trigonal Ba3GeSn2O9 [P-3m1, trigonal]
functional: DFT (PBEsol)
elastic stiffness coefficient c33: 301.4 GPa
elastic stiffness coefficient c44: 97.28 GPa
Poisson's ratio ν_H in the Hill approximation: 0.231
isotropic aggregate V_P: 6.343 km s⁻¹
v_t (polycrystal): 3.751 km s⁻¹
Debye temperature derived from elastic moduli: 522.9 K

trigonal Sb3AlAs4 [P3m1, trigonal], on the lattice of In3AlAs4
functional: DFT (PBEsol)
computed VBM–CBM gap: 0.00 eV

cubic CrBa2TeO6 [Fm-3m, cubic]
functional: DFT (PBEsol)
remark: doubtful: two programs disagree under PBEsol
spin polarisation near the Fermi level: 87.05 %

rhombohedral ordered Ba0.5Ca0.5Te [R3m, rhombohedral]
functional: DFT (PBEsol)
cell volume per atom: 36.2 Å^3/atom

orthorhombic MoV5 [Cmmm, orthorhombic]
functional: DFT (PBEsol)
cell volume per atom: 13.3 Å^3/atom

monoclinic MoWTaZr [Pm, monoclinic]
functional: rev-vdW-DF2
computed VBM–CBM gap: 0.00 eV

monoclinic Nb3CuO8 [C2/c, monoclinic]
functional: DFT (PBEsol)
cell volume per atom: 11.4 Å^3/atom
experimental value: Nb3CuO8 (P21/c): volume 11.67 Å³/atom (diffraction)

cubic InZnScY [F-43m, cubic]
functional: TPSS
electronic DOS in a window of about ±0.2 eV centered on the Fermi energy: 0.771 states/eV per atom
Fermi-surface average of v_F: 2.861 10⁵ m/s